Calculations on hexagonal Ga2AlSb3 in P6_3mc, #186 with AM05 yield a computed smallest direct gap of 0.200 eV.
Calculations on monoclinic Mg2TiGeO6 in C2/m, #12 with LDA+U yield a computed smallest direct gap of 2.721 eV.
Calculations on trigonal Ga2B4As3Sb3 in P3m1, #156 (+2% biaxial strain parallel to (0001)) with HSE06 yield a computed smallest direct gap of 0.698 eV, an energy relative to the unstrained cell of 10.40 meV/atom and a mean in-plane stress, positive in tension of 4.274 GPa.
With LDA, we obtain for rock-salt CsF in Fm-3m, #225 (+1.6% uniaxial deformation along [001]) a computed smallest direct gap of 5.396 eV.
Calculations on orthorhombic Cs2TlCl3 in Immm, #71 (-0.75% biaxial strain parallel to (001)) with SCAN0 yield a computed smallest direct gap of 6.057 eV.
Calculations on alpha-SnS (-0.75% uniaxial deformation along [010]) with AM05+SOC yield a computed smallest direct gap of 1.119 eV. In experiments on unstrained SnS (orthorhombic, Pnma), the smallest direct gap is 1.3 eV (bulk).
Calculations on cubic Ba2AlNbO6 in Fm-3m, #225 (-2.4% uniaxial deformation along [111]) with GLLB-SC yield a computed smallest direct gap of 5.259 eV.
Calculations on rhombohedral Y2TeH4 in R-3m, #166 with HSEsol yield a computed smallest direct gap of 2.039 eV, a hole mass (harmonic mean over directions) of 0.140 m_e, a shear modulus (Hill average) of 61.47 GPa, a Young's modulus (Hill average) of 147.9 GPa, an elastic constant C11 of 180.5 GPa and an elastic constant C12 of 41.17 GPa.
Calculations on tetragonal MgTl2Se4 in P-42m, #111 (at the lattice parameters of MgIn2Se4) with HISS yield a computed smallest direct gap of 1.379 eV.
With HISS+SOC, we obtain for Na3Mg2BiO6 in C2/m a computed smallest direct gap of 4.886 eV.
Calculations on rock-salt CdS in Fm-3m with SCAN0 yield a computed smallest direct gap of 3.749 eV. When CdS (P63mc) is measured, the band gap is 2.41 eV.
With GW (G0W0 from HSE06), we obtain for RbNaZn2P2 in P-3m1 a computed smallest direct gap of 1.847 eV.
With HSE06, we obtain for monoclinic Ge6S2SeTe3 in C2/m, #12 a computed smallest direct gap of 0.486 eV.
Calculations on monoclinic LuBrI2 in P2_1/m, #11 (-0.75% biaxial strain parallel to (010)) with LDA yield a computed smallest direct gap of 2.386 eV.
Calculations on trigonal InGa5As6 in P31m, #157 with HSE06 yield a computed smallest direct gap of 1.006 eV.
With LC-ωPBE, we obtain for rhombohedral RbAlSe2 in R-3m, #166 a computed smallest direct gap of 7.657 eV.
Calculations on orthorhombic Al4AsP3 in Amm2, #38 with MS2 yield a computed smallest direct gap of 1.819 eV.
With HSE06, we obtain for orthorhombic FrAuSe in Cmcm, #63 a computed smallest direct gap of 2.205 eV.
Calculations on In3AlN4 in P-43m (+1% biaxial strain in the (001) plane) with PBE0 yield a computed smallest direct gap of 2.128 eV.
With OFR2, we obtain for SrS2 in Immm a computed smallest direct gap of 1.626 eV.
With DD-PBE0, we obtain for monoclinic TaGaSeCl4 in C2, #5 a computed smallest direct gap of 3.150 eV.
Calculations on CaCN2 in P63/mmc with HSE06 yield a computed smallest direct gap of 4.807 eV.
Calculations on trigonal LiCdBiF6 in P3, #143 with HSE06 yield a computed smallest direct gap of 6.554 eV and a hole mass (harmonic mean over directions) of 1.603 m_e.
Calculations on ZnS in P3m1 (+2% biaxial strain in the (11-20) plane) with r2SCAN yield a computed smallest direct gap of 2.467 eV. In experiments on unstrained ZnS (sphalerite, F-43m), the band gap is 3.6 eV (at Γ).
With HISS, we obtain for Li2Ta2SeS3 in P3m1 (+1.5% uniaxial strain along [1-100]) a computed smallest direct gap of 1.696 eV.
With rVV10, we obtain for Sb3InSe2S2Te2 in Cm (on the lattice of Sb3GaSe2S2Te2) a computed smallest direct gap of 0.441 eV.
Calculations on hexagonal BaCaBiH in P-6m2, #187 with PBEsol yield a computed smallest direct gap of 0.461 eV.
With HSE06, we obtain for Na2PbBr4 in Cmmm a computed smallest direct gap of 4.276 eV.
Calculations on Ca3GeN3 in R-3 with HLE17 yield a computed smallest direct gap of 1.972 eV.
Calculations on trigonal Hg2Cd4SeTe5 in P3m1, #156 with HSE06 yield a computed smallest direct gap of 0.718 eV and a hole mass (harmonic mean over directions) of 0.158 m_e.
With r2SCANh, we obtain for chalcopyrite AgInSe2 (+1.5% biaxial strain parallel to (110)) a computed smallest direct gap of 0.979 eV, an energy relative to the unstrained cell of 2.870 meV/atom and a mean in-plane stress, positive in tension of 1.101 GPa. In the lab, unstrained AgInSe2 (chalcopyrite, I-42d) shows a band gap of 1.2 eV (direct).
With r2SCAN, we obtain for Cs2AgBiBr6 double perovskite (+0.5% biaxial strain parallel to (001)) a computed smallest direct gap of 2.685 eV. Experiment gives Cs2AgBiBr6 (Fm-3m) a smallest direct gap of 2.5 eV (film, optical absorption).